Simulation summary

orthorhombic Al<sub>3</sub>P<sub>2</sub>As (Imm2) / r²SCAN+D3(BJ)-ATM / bulk modulus B<sub>0</sub>: 88 GPa
trigonal ordered Al<sub>0.5</sub>In<sub>0.5</sub>N (P3m1) / MACE-MPA-0+D3(BJ) (machine-learned potential) / bulk modulus B<sub>0</sub>: 161 GPa
tetragonal AgCd<sub>2</sub>CCl (P4/mmm) / PBE / bulk modulus B<sub>0</sub>: 72 GPa
trigonal lanthanum zirconium tantalum oxide (LaZrTaO<sub>6</sub>) (P312) / PET-OMat-S (machine-learned potential) / bulk modulus B<sub>0</sub>: 132 GPa
face-centered cubic Pd / optB88-vdW / bulk modulus B<sub>0</sub>: 171 GPa; vs measured: bulk modulus 180.8 GPa (300 K)
trigonal niobium tungsten molybdenum sulfide (NbW<sub>2</sub>MoS<sub>8</sub>) (P3m1) / GFN1-xTB (tight binding) / bulk modulus B<sub>0</sub>: 58 GPa
cubic lead antimonide (PbSb) (Fm-3m) / PBE / bulk modulus B<sub>0</sub>: 42 GPa
AlB2-type VB<sub>2</sub> (P6/mmm) / r2SCAN / bulk modulus B<sub>0</sub>: 295 GPa; vs measured: bulk modulus 262 GPa (high-pressure X-ray diffraction)